DFT results

compound, symmetry, case, method, computed energy band gap [eV], experiment
rhombohedral MgCdSSe, #160, -1.5% (0001) biaxial strain, DFT-PBEsol, 1.2, -
cubic ScZrIr₂, #225, -, WC, 0.0, -
NaInS2, R3m, -, DFT (r2SCAN), 2.3, NaInS2 (R-3m): band gap 2.3 eV
rhombohedral NaLi₂As, #160, -, B3PW91, 1.4, -
cubic Cs₂HgTe, #225, -, DFT (r2SCAN), 2.1, -
monoclinic Cd₂Zn₄S₂TeSe₃, #5, keeping the Mg₂Zn₄S₂TeSe₃ lattice, DFT (LDA), 0.8, -
zinc blende ZnS, #216, under +1.5% shear between [110] and [001], hybrid DFT (HSE06), 3.3, "unstrained ZnS (cubic, F-43m): band gap 3.8 eV (single crystal)"
HfTi2AlC4, Pmmm, on the lattice of HfZr2AlC4, DFT-PBEsol, 0.0, -
tetragonal Sr₂AlNbO₆ (strontium aluminum niobate), #123, -, HSE12, 2.3, -
hexagonal Y₅Mg, #187, -, hybrid DFT (HSE06), 0.0, -
Cu3Au-type TiIr₃, -, at a pressure of 10 GPa, hybrid DFT (HSE06), 0.0, -
HgGa2S2Se2, C2, at 3 GPa, GW (G0W0 from r2SCAN), 2.5, -
orthorhombic InGaS₃, #36, -0.75% (010) biaxial strain, HSE06+D3, 3.0, unstrained InGaS3 (P61): band gap 2.73 eV (imaging spectroscopic ellipsometry)
orthorhombic Sr₂Ag₂AsPO₈, #38, uniaxially strained by -2% along [010], hybrid DFT (HSE06), 3.4, -
monoclinic MgPb₄Te₄Se, #12, -, LC-ωPBE+SOC, 3.9, -
tetragonal InAl₂P₂As, #119, -3% (110) biaxial strain, hybrid DFT (HSE06), 1.9, -